Computed values

hexagonal lanthana (P-3m1, no. 164) was studied in PBEsol, where its lowest q = 0 optical phonon frequency ν_opt (minus sign if imaginary) equals 104.0 cm⁻¹, its average κ_L at 300 K equals 4.101 W/(m K), its in-plane (⊥ c) lattice thermal conductivity at 300 K equals 4.148 W/(m K), its c-axis κ_lat at 300 K equals 4.006 W/(m K) and its directionally averaged lattice thermal conductivity at 300 K without isotope scattering equals 4.102 W/(m K).

In experiments on ZrSiO4 (I41/amd), the shear modulus is 109.3 GPa (single crystal, 295 K, Voigt-Reuss-Hill average of measured adiabatic elastic constants). In experiments on ZrSiO4 (phase not stated), the Young's modulus is 195 GPa (298 K). Within PET-OMAD-S (machine-learned potential), reidite (zirconium silicate) is found to have a polycrystalline shear modulus in the Voigt-Reuss-Hill approximation of 106.8 GPa, a VRH-averaged elastic modulus E of 278.4 GPa, a C11 of 427.6 GPa, a C12 of 186.7 GPa, a C13 of 148.0 GPa and a C33 of 326.6 GPa.

As measured, Ir2Y (Fd-3m) has a = 7.5 Å (diffraction). cubic Laves phase Ir2Y was studied in r2SCAN, where its density equals 14.68 g/cc, its mean nearest-neighbor separation equals 2.819 Å, its length of lattice vector a equals 7.539 Å and its avg. NN distance at the Y site (16 neighbors) equals 3.160 Å.

Within PET-OMat-S+D3(BJ) (machine-learned potential), Ge3Si (P3m1) is found to have an atomic volume of 22.2 A^3/atom.

ZrWTi2C4 (I-4m2) was studied in r2SCAN, where its atomic volume equals 10.8 A^3/atom.

AsCsSn (P6_3mc, no. 186) was studied in PBEsol (remark: without LO-TO splitting), where its maximum zone-center phonon frequency (no LO-TO splitting) equals 204 cm⁻¹.

Experiment gives Ag (Fm-3m) a plasma energy of 8.9 eV (Drude fit to optical data). 3C-silver was studied in PBEsol, where its Fermi-surface average of v_F equals 14.12 10⁵ m/s, its orientationally averaged unscreened plasma frequency equals 9.216 eV and its bulk resistivity × MFP, directional mean equals 8.323 10⁻¹⁶ Ω m².

Within PBEsol, CsCl-type IrGa (Pm-3m) is found to have a longitudinal acoustic velocity (polycrystalline average) of 4.439 km s⁻¹, a polycrystalline shear wave velocity of 1.763 km s⁻¹ and a Debye temperature Θ_D from the average sound velocity of 248.0 K.

In experiments on unstrained ZnSe (F-43m), the density is 5.27 g/cm³ (300 K). sphalerite zinc selenide (+1% (001) biaxial strain) was studied in PBEsol, where its density equals 5.332 g/cc, its mean nearest-neighbor separation equals 2.444 Å, its shortest Zn nearest-neighbour distance equals 2.444 Å, its largest Zn–ligand distance in the first coordination shell equals 2.444 Å and its relative change in the (001) interplanar spacing equals -1.212 %.

Within MACE-MPA-0 (machine-learned potential), rutile-type ruthenium(IV) oxide (+3% (001) biaxial strain) is found to have an E_strain of 13.22 meV per atom and an average in-plane normal stress (+ tensile, − compressive) of 6.383 GPa.

PbFCl-type BaClF (under 3 GPa) was studied in PBEsol (remark: without LO-TO splitting), where its maximum zone-center phonon frequency (no LO-TO splitting) equals 303 cm⁻¹.

In the lab, In0.5Ga0.5As (alloy, F-43m) shows a band gap of 0.72 eV (polycrystal, 300 K, direct, n = 5e16 to 2.5e18 cm-3, photoconductivity). CuPt-ordered In0.5Ga0.5As (R3m, no. 160) was studied in r2SCAN (remark: doubtful: the gap is so narrow that the bands may be crossed or inverted), where its theoretical minimum direct band gap equals 0.125 eV.

Within PET-OMAD-S (machine-learned potential), ordered BeSe0.5S0.5 (P-4m2, no. 115) is found to have an atomic volume of 15.5 A^3/atom.

GeRuSi (P4/nmm, no. 129) was studied in PBEsol, where its lowest q = 0 optical phonon frequency ν_opt (minus sign if imaginary) equals 116.3 cm⁻¹, its ab-plane electron-phonon resistivity at 300 K equals 37.02 μΩ cm, its 300 K lattice-scattering resistivity along c equals 21.71 μΩ cm, its electron-phonon mass enhancement parameter λ equals 0.305 and its electron mean free path (EMFP) at 300 K equals 9.483 nm.

As measured, unstrained ZnO (P63mc) has a thermal conductivity of 60 W/(m K) (300 K) and a thermal conductivity of 54 W/(m K) (single crystal, along c, 300 K). As measured, unstrained ZnO (wurtzite, P63mc) has a thermal conductivity of 60 W/(m K) (in the basal plane). ZnO (F-43m) (+3% biaxial strain in the (111) plane) was studied in PET-OMAD-S (machine-learned potential), where its average κ_L at 300 K equals 44.52 W/(m K), its in-plane (⊥ c) lattice thermal conductivity at 300 K equals 46.97 W/(m K), its c-axis κ_lat at 300 K equals 39.60 W/(m K) and its directionally averaged lattice thermal conductivity at 300 K without isotope scattering equals 47.86 W/(m K).

Within LDA, Ag2HfIn (Fm-3m, no. 225) is found to have an atomic volume of 17.9 A^3/atom.

CaMg2Sb2 (P-3m1, no. 164) ((0001)-plane biaxial strain: -1.5%, cell clamped out of plane) was studied in mBJ, where its hole conductivity effective mass (directional harmonic mean) equals 0.280 m_e.

ordered InAs0.75Sb0.25 (I-42m, no. 121) was studied in PET-OMAD-S (machine-learned potential), where its polycrystalline shear modulus in the Voigt-Reuss-Hill approximation equals 24.44 GPa, its VRH-averaged elastic modulus E equals 63.20 GPa, its C11 equals 71.55 GPa, its C12 equals 40.50 GPa, its C13 equals 40.32 GPa and its C33 equals 72.23 GPa.

TiAl3 (titanium trialuminide) (P4/mmm, no. 123) (lattice parameters set to CoAl3 values) was studied in PBEsol, where its mean nearest-neighbor separation equals 2.676 Å and its avg. NN distance at the Ti site (12 neighbors) equals 2.694 Å.

AlBNSb (R3m, no. 160) was studied in PBEsol, where its B_0 equals 116 GPa.

Experimentally, ZrB2 (P6/mmm) has a volume of 10.18 Å³/atom (diffraction). Within PBE, AlB2-type zirconium diboride is found to have an atomic volume of 10.3 A^3/atom.

TiMoN (I41md) was studied in PBEsol, where its heat of formation equals -0.96 eV/atom.

Na2Te (Fm-3m) (-2% uniaxial strain along [001]) was studied in HSE06@PBE, where its theoretical bandgap energy equals 2.81 eV.

Nb2WCN2 (P3m1) was studied in PBEsol, where its heat of formation equals -0.90 eV/atom.

MoNNb (P3m1, no. 156) was studied in PBEsol, where its Debye temperature Θ_D from the average sound velocity equals 475.1 K.

Al2NiRh (P4/mmm, no. 123) was studied in r2SCAN, where its lowest q = 0 optical phonon frequency ν_opt (minus sign if imaginary) equals 157.1 cm⁻¹, its ab-plane electron-phonon resistivity at 300 K equals 8.738 μΩ cm, its 300 K lattice-scattering resistivity along c equals 11.37 μΩ cm, its electron-phonon mass enhancement parameter λ equals 0.272 and its electron mean free path (EMFP) at 300 K equals 19.16 nm.

Within GFN1-xTB (tight binding), Al2AsGaP2 (I-4m2, no. 119) is found to have a polycrystalline shear modulus in the Voigt-Reuss-Hill approximation of 34.75 GPa, a VRH-averaged elastic modulus E of 89.12 GPa, a C11 of 122.0 GPa, a C12 of 29.92 GPa, a C13 of 52.77 GPa and a C33 of 98.78 GPa.

Within PBEsol, ordered Sc0.5Al0.5N (R3m, no. 160) (ε_[1-100] = +0.8%, uniaxial) is found to have an atomic volume of 12.4 A^3/atom.

Within r2SCAN, L12 Al3Lu is found to have an atomic volume of 18.0 A^3/atom.

Within r2SCAN, alpha′-Ag3In (-1% (001) biaxial strain) (remark: doubtful: the k-mesh, or the interpolation on it, may be too coarse) is found to have an E_strain of -0.984 meV per atom and an average in-plane normal stress (+ tensile, − compressive) of 0.182 GPa.

Experimentally, ScBO3 (calcite type, R-3c) at ambient pressure has a = 4.759, c = 15.321 Å. Experimentally, ScBO3 (calcite, R-3c) at ambient pressure has a density of 3.47 g/cm³ (X-ray). calcite-type scandium borate (R-3c, no. 167) (under 4.5 GPa) was studied in PBEsol, where its length of lattice vector a equals 4.740 Å, its unit-cell parameter c equals 14.99 Å, its density equals 3.545 g/cc, its mean nearest-neighbor separation equals 1.524 Å, its shortest B nearest-neighbour distance equals 1.379 Å and its largest B–ligand distance in the first coordination shell equals 1.379 Å.

Within PBE, TiW2N3 (P-6m2) is found to have an electronic density of states near the Fermi level (within about 0.2 eV) of 0.374 states/eV per atom.